Simulation summary

When Pt3Pd3Ag3AlIn2 [Cmm2] is calculated with r2SCAN meta-GGA (remark: without LO-TO splitting), the top zone-centre optical mode is 282 cm⁻¹.
We ran GGA-PBEsol on ZnMg3Si2O8 [R-3m, rhombohedral] and found that its static relative permittivity is 9.
When ilmenite-type magnesium metastannate is calculated with DFT-LDA, the relative permittivity εr (electronic contribution, averaged over directions) is 3.814, the polarization-averaged long-wavelength refractive index is 1.953 and the Δn (ne − no) is -0.093.
When SbTeSe [P-1, triclinic] is calculated with DFT-LDA, the volume is 28 Å3/atom.
When CaIn2PbI3Br3 [P1] is calculated with r²SCAN+SOC, the formation energy is -1.2 eV per atom.
When In2B3P4As [R3m, rhombohedral] is calculated with r²SCAN+D4, the near-Fermi-level density of states (DOS, window half-width ≈ 0.2 eV) is 0.179 states/eV per atom.
We ran HSE06 hybrid DFT on InAlGa2As3Sb [Cm, monoclinic] ((100) in-plane biaxial strain of -1%) and found that its theoretical lowest direct band-gap energy E_dir is 1.107 eV.
We ran rVV10 on VKOBr3Cl [P1, triclinic] and found that its formation energy is -1.7 eV per atom.
When Th3P4-type Ti3N4 [I-43d] is calculated with GGA-PBEsol, the bulk modulus B0 is 254 GPa. In experiments on Ti3N4 (I-43d), the bulk modulus is 290 GPa (X-ray P-V equation of state in a diamond anvil cell).
When Ag2SrBaP2 [P-3m1, trigonal] (-3.6% equibiaxial strain in (0001), other strain components zero) is calculated with M05-2X, the theoretical band-gap energy is 2.4 eV.
We ran GGA-PBEsol on AlAgSiSe4 [I-4, tetragonal] and found that its minimum optical phonon frequency ω_min at the Γ point (imaginary modes negative) is 51.53 cm⁻¹, its relative permittivity εr (electronic contribution, averaged over directions) is 7.587, its mean κ_lat (T = 300 K) is 2.415 W m⁻¹ K⁻¹, its κL (⊥ c, 300 K) is 2.416 W m⁻¹ K⁻¹, its c-axis phonon thermal conductivity κph at T = 300 K is 2.414 W m⁻¹ K⁻¹ and its average lattice thermal conductivity of the isotopically pure crystal at 300 K is 2.448 W m⁻¹ K⁻¹.
We ran HSE06+D3(BJ) on ZrOHI [R-3m, rhombohedral] (keeping the ThOHI lattice) and found that its minimum optical phonon frequency ω_min at the Γ point (imaginary modes negative) is -110.9 cm⁻¹.
We ran GGA-PBEsol on La2AsO2 [I4/mmm, tetragonal] (keeping the Y2AsO2 lattice) and found that its minimum optical phonon frequency ω_min at the Γ point (imaginary modes negative) is 129.1 cm⁻¹.
When InNiRuZr [F-43m, cubic] is calculated with BEEF-vdW, the near-Fermi-level density of states (DOS, window half-width ≈ 0.2 eV) is 0.771 states/eV per atom and the ⟨vF⟩ is 3.473 10⁵ m/s.
When Ga2InN3 [P3m1, trigonal] (keeping the InAl2N3 lattice) is calculated with HSE06 hybrid DFT, the theoretical band-gap energy is 1.9 eV.
We ran PBE0-1/3 on lithium peroxide (LiO) [C2/m, monoclinic] (under uniaxial strain of -1.2% in the [010] direction) and found that its theoretical lowest direct band-gap energy E_dir is 6.834 eV. Measurements on unstrained LiO (P63/mmc) find an optical gap of 3.0 eV (powder, 295 K, UV/Vis diffuse reflectance).
We ran rVV10 on TiSTe [P-6m2, hexagonal] and found that its formation energy is -0.9 eV per atom.
We ran DFT-LDA on SnCa4As [P4/mmm, tetragonal] and found that its theoretical band-gap energy is 0.0 eV.
We ran r²SCAN+D3(BJ)-ATM on TaZrLaO6 [P-31c, trigonal] and found that its volume is 14 Å3/atom.
When SnAu8 [I4/mmm, tetragonal] is calculated with GGA-PBEsol, the minimum optical phonon frequency ω_min at the Γ point (imaginary modes negative) is 46.68 cm⁻¹.
We ran HSE03 on monoclinic indium vanadate [C2/m, monoclinic] and found that its theoretical lowest direct band-gap energy E_dir is 4.408 eV.
When ZrSiC2 [R3m, rhombohedral] is calculated with PBE0, the theoretical band-gap energy is 2.5 eV.
We ran GGA-PBEsol on GaCu2Rh [P4/mmm, tetragonal] (under uniaxial strain of +1% in the [110] direction) and found that its minimum optical phonon frequency ω_min at the Γ point (imaginary modes negative) is 145.4 cm⁻¹.
When In2PBi [I-42d, tetragonal] is calculated with r2SCAN meta-GGA, the length of lattice vector a is 6.341 Å, the c-axis length is 12.50 Å, the calculated density is 6.205 g/cm³ and the average nearest-neighbor distance is 2.664 Å.
We ran r2SCAN meta-GGA on HfTiNiSi3 [Amm2] and found that its minimum optical phonon frequency ω_min at the Γ point (imaginary modes negative) is 105.0 cm⁻¹.
We ran GGA-PBEsol on YNbO4 [Cmcm] and found that its electron band mass is 0.90 m_e.
When Cd3BeTe4 [I-42m, tetragonal] is calculated with GGA-PBEsol, the volume is 31 Å3/atom.
We ran HSE12 on Al2Ga3InSb6 [Pmm2, orthorhombic] and found that its theoretical band-gap energy is 1.1 eV.
We ran r2SCAN meta-GGA on perovskite potassium magnesium trifluoride [Pm-3m, cubic] (under +3.38% shear between [001] and [110]) (remark: without LO-TO splitting) and found that its top zone-centre optical mode is 490 cm⁻¹. Experiment gives unstrained KMgF3 (Pm-3m) a highest zone-centre phonon of 456.7 cm⁻¹ (single crystal, infrared reflectivity at room temperature).
When MoV3Si2Ge2 [Pmm2, orthorhombic] is calculated with r2SCAN meta-GGA, the formation energy is -0.2 eV per atom.
When Ru4FeMnTi2 [I4/mmm, tetragonal] is calculated with PET-OMat-S (machine-learned potential), the formation energy is -0.3 eV per atom.
When ordered BeS0.5Se0.5 [I-42d, tetragonal] is calculated with vdW-DF3-opt1, the reciprocal of the direction-averaged inverse hole effective mass is 0.566 m_e.